Cu2HgSnTe4 (I-42m)
functional: r2SCAN
volume: 30.3 Å³/atom

tetragonal Hf-Pt compound Hf$_{2}$Pt (I4/mmm)
functional: r2SCAN
volume: 19.2 Å³/atom

monoclinic strontium indium oxide (SrIn$_{2}$O$_{4}$) (P2$_{1}$/c)
functional: r2SCAN
volume: 15.0 Å³/atom
experimental value: SrIn2O4 (Pnma): volume = 13.10 Å³/atom (diffraction)

GePN3 (P21)
functional: HSE06
volume: 12.0 Å³/atom

CuZnBeInSe4 (I-4)
functional: r2SCAN+rVV10
volume: 21.8 Å³/atom

rhombohedral platinum telluride (PtTe) (R$\bar{3}$m)
functional: rev-vdW-DF2
volume: 23.1 Å³/atom
experimental value: volume = 22.65 Å³/atom (diffraction)

orthorhombic lanthanum neodymium selenide (LaNdSe$_{3}$) (Pnma)
functional: r2SCAN+rVV10
volume: 27.4 Å³/atom

rhombohedral Th$_{3}$PN$_{3}$ (R$\bar{3}$)
functional: r2SCAN
volume: 21.2 Å³/atom

monoclinic zinc gallium titanium oxide (Zn$_{2}$Ga$_{2}$Ti$_{2}$O$_{9}$) (C2/m), no spin
functional: r2SCAN+U
volume: 11.4 Å³/atom

trigonal Nb$_{3}$SBr$_{4}$Cl$_{3}$ (P3m1)
functional: r2SCAN+rVV10
volume: 23.8 Å³/atom

orthorhombic K$_{2}$Na$_{3}$SiP$_{3}$ (Pnma)
functional: r2SCAN
volume: 25.4 Å³/atom
experimental value: volume = 25.05 Å³/atom (diffraction)

hexagonal Zr-Mn-Ir compound Zr$_{2}$Mn$_{3}$Ir (P6$_{3}$/mmc)
functional: r2SCAN
volume: 16.4 Å³/atom

tetragonal platinum gallium arsenide (Pt$_{8}$Ga$_{2}$As) (P4/mmm)
functional: r2SCAN
volume: 15.4 Å³/atom

tetragonal Be$_{4}$Te$_{3}$Se (P$\bar{4}$m2)
functional: r2SCAN
volume: 21.2 Å³/atom

trigonal K$_{2}$Al$_{2}$Sb$_{2}$O$_{7}$ (P$\bar{3}$m1)
functional: r2SCAN0
volume: 16.9 Å³/atom
experimental value: volume = 17.00 Å³/atom (293 K, diffraction)

Pr2WC2 (P42/mnm)
functional: r2SCAN
volume: 17.9 Å³/atom

tetragonal SmVO$_{4}$ (I4$_{1}$/amd)
functional: r2SCAN
volume: 14.1 Å³/atom
experimental value: volume = 13.89 Å³/atom (diffraction)

Nd3N2Cl (P63/mmc)
functional: vdW-DF3-opt2
volume: 19.2 Å³/atom

rhombohedral Sn$_{8}$Te$_{7}$S (R3m)
functional: r2SCAN+rVV10
volume: 31.3 Å³/atom

orthorhombic Li-Au compound Li$_{6}$Au (Cmcm)
functional: PBEsol
volume: 18.1 Å³/atom

tetragonal calcium beryllium nitride (CaBe$_{2}$N$_{2}$) (I4/mcm)
functional: r2SCAN
volume: 10.5 Å³/atom
experimental value: volume = 10.64 Å³/atom (diffraction)

tetragonal Mg$_{2}$Zn$_{3}$TeS$_{4}$ (I$\bar{4}$m2)
functional: HSE06
volume: 22.8 Å³/atom

orthorhombic calcium cobalt silicide (CaCo$_{2}$Si$_{3}$) (Cmcm)
functional: r2SCAN
volume: 14.2 Å³/atom

Ni2SiO4 (Pnma)
functional: r2SCAN
volume: 10.1 Å³/atom
experimental value: volume = 10.10 Å³/atom (298 K, diffraction)